First-principles data

In2AsSb (space group P4mm), relaxed from a Pmm2 structure / PBE+rVV10L (remark: doubtful) / DOS within ~0.4 eV of E_F 0.360 states/eV per atom
Ga5AlP6 (space group Cm), -2% isotropic strain within the (001) plane / DFT-PBEsol / longest Ga bond length in the first coordination shell 2.351 angstrom / ε_zz (z normal to the (001) plane) 0.996 %
NbMo (space group Cmmm) / DFT-PBEsol / volume 16.4 Å³ per atom
FePtSi4 (space group R-3m) / PET-OMat-S (machine-learned potential) / incompressibility 153 GPa
CoTe2 (space group Pa-3) / DFT (LDA) / DOS within ~0.4 eV of E_F 0.679 states/eV per atom
La2CoAlO6 (space group P4/mmm), +1% isotropic strain within the (100) plane / MACE-MPA-0 (machine-learned potential) / volume 11.5 Å³ per atom
MoP (space group P63/mmc) / DFT-PBEsol / DOS within ~0.2 eV of E_F 0.447 states/eV per atom
SbGaN2 (space group P3m1) / PET-OMat-S (machine-learned potential) / E_f 0.20 eV atom⁻¹
griceite (lithium fluoride), ε = +1% along [001], all other strain components zero / MACE-MPA-0 (machine-learned potential) / strain energy E_s 0.296 meV per atom / axial stress under uniaxial loading (tensile positive) 1.082 GPa
CoAg2Cu (space group R3m), ε = -3% along [0001], all other strain components zero / DFT-PBE / mean NN distance 2.596 angstrom / minimum distance from Cu to its nearest neighbors 2.483 angstrom / longest Cu bond length in the first coordination shell 2.756 angstrom
Heusler MnNi2Sb (space group Fm-3m) / DFT-PBE / magnetization M 0.93 μB/atom [observed: saturation moment per atom 0.88 μB (L21, spontaneous magnetisation at 4.2 or 5 K)]
ferroelectric orthorhombic zirconium oxide / DFT-PBE / calculated band-gap energy 3.86 eV [observed: ZrO2 (phase not stated): band gap 5.68 eV]
Co4Zr4Ge7 (space group I4/mmm) / DFT-PBE / unit cell dimension a 13.27 angstrom / unit-cell parameter c 5.245 angstrom [observed: a = 13.228, c = 5.229 Å (V-phase)]
Ni4AgCuSn2 (space group R-3m), +1.5% isotropic strain within the (10-10) plane / DFT-PBEsol / calculated band-gap energy 0.00 eV
Mg2ScAl3O8 (space group R-3m) / MACE-MPA-0 (machine-learned potential) / incompressibility 172 GPa
AgAl (space group P-6m2), +2.4% biaxial strain in the (0001) plane / DFT-PBEsol / ε_zz (z normal to the (0001) plane) -1.696 %
Nb2CN (space group R-3m), -0.8% [0001] uniaxial strain / DFT-PBE / mean lateral strain ε_lat 0.210 %
HgAs2O6 (space group P-31m) / PET-OMat-S (machine-learned potential) / volume 12.1 Å³ per atom [observed: volume 11.28 Å³/atom (293 K, diffraction)]
YSc2N3 (space group Immm) / PET-OMat-S (machine-learned potential) (remark: without LO-TO splitting) / highest Γ-point phonon frequency 532 cm⁻¹
KSc2AgO4 (space group C2/m), +1.5% [100] uniaxial strain / DFT-PBEsol / calculated smallest direct gap 2.810 eV
half-Heusler HfNiSi, +1.5% isotropic strain within the (001) plane / DFT-PBEsol / volume 15.9 Å³ per atom
wurtzite magnesium monosulfide (space group P6_3mc), -0.8% isotropic strain within the (0001) plane / DFT-PBEsol / calculated smallest direct gap 3.411 eV
osmium monosilicide (space group P6_3/mmc), NiAs-type input structure / PET-OMAD-S (machine-learned potential) / E_f -0.04 eV atom⁻¹ [observed: OsSi (P213): formation enthalpy -65.2 kJ/mol (298 K)]
ScB5N6 (space group P-62m) / DFT (LDA) / hole effective mass m_h* harmonically averaged over directions 1.999 m₀
Pd3AuCuSn (space group P3m1) / DFT-PBE / E_f -0.30 eV atom⁻¹
2H-tungsten(IV) telluride (space group P6_3/mmc), -3% isotropic strain within the (0001) plane / rev-vdW-DF2 / strain energy E_s 24.42 meV per atom / avg. in-plane stress (+ = tension) -5.114 GPa
SrMg2In (space group P4/mmm) / DFT-PBEsol / DOS within ~0.2 eV of E_F 0.519 states/eV per atom / mean Fermi velocity ⟨v_F⟩ 6.854 10⁵ m/s
GeCrTe3, 2D form, biaxial strain ε_∥ = +3.6% / DFT-PBE / EA 4.61 eV
AuYH4 (space group Cmmm), at 4.5 gigapascals / DFT (LDA) / DOS within ~0.2 eV of E_F 0.102 states/eV per atom
Mg2SnTiO6 (space group Pmm2) / HSEsol / calculated smallest direct gap 3.804 eV
Re3FeSi4 (space group R3) / PET-OMat-S (machine-learned potential) / volume 13.3 Å³ per atom
Ga2AsBi (space group P-4m2), -2.25% biaxial strain in the (110) plane, other dimensions held / DFT-PBEsol / calculated band-gap energy 0.00 eV